Calculated properties

When MgMoO4 (C2/m) is measured, the band gap is 4.97 eV (single crystal, optical absorption edge).
Task: estimate the HSE result for MgMoO4 [P-1].
Answer: calculated band gap Eg 5.57 eV

Task: estimate the HSE result for Be2F6Mg [C2].
Answer: calculated band gap Eg 9.75 eV

Q: What does r²SCAN give for Y3Bi12IrO24 [R-3]?
A: The calculated band gap Eg is 1.26 eV.

Q: What does r²SCAN+rVV10 give for CuGaGe2P4 [Pc]?
A: The calculated band gap Eg is 0.77 eV.

Task: estimate the HSE06+D3 result for BF24P7Pt2 [R3m].
Answer: calculated band gap Eg 4.14 eV

Task: estimate the HSE result for Au2BaO4 [I41/a].
Answer: calculated band gap Eg 3.17 eV

Task: estimate the r²SCAN0 result for F42PbPd7Zn6 [R-3].
Answer: calculated band gap Eg 4.50 eV

Task: estimate the DD-r²SCANH result for F6NaRb2Tm [I4/m] (remark: 4f levels left out).
Answer: calculated band gap Eg 12.66 eV

Task: estimate the r²SCAN result for C6CsInN6Ru [F-43m].
Answer: calculated band gap Eg 4.95 eV

Task: estimate the HSE result for F18Ga3Li5Pb [P321].
Answer: calculated band gap Eg 4.34 eV

In the lab, Cu2GeS3 (Cc) shows a band gap of 1.59 eV (exciton photoluminescence).
Q: What does an optimally tuned hybrid with spin-orbit coupling give for monoclinic Cu2GeS3 [Cc]?
A: The calculated band gap Eg is 1.16 eV.

Q: What does HSE give for Mg4InSbTe4 [C2221]?
A: The calculated band gap Eg is 1.95 eV.

Q: What does r²SCAN give for C6Ta3YZr2 [C2/m]?
A: The calculated band gap Eg is 0.00 eV.

Q: What does r²SCAN give for Ga2KNaO12Ti4 [P21/m]?
A: The calculated band gap Eg is 3.53 eV.

Task: estimate the HSE result for BeK2MgP2 [Ibam].
Answer: calculated band gap Eg 2.42 eV

Q: What does HSE give for As2CsIrSe6 [C2/m]?
A: The calculated band gap Eg is 1.14 eV.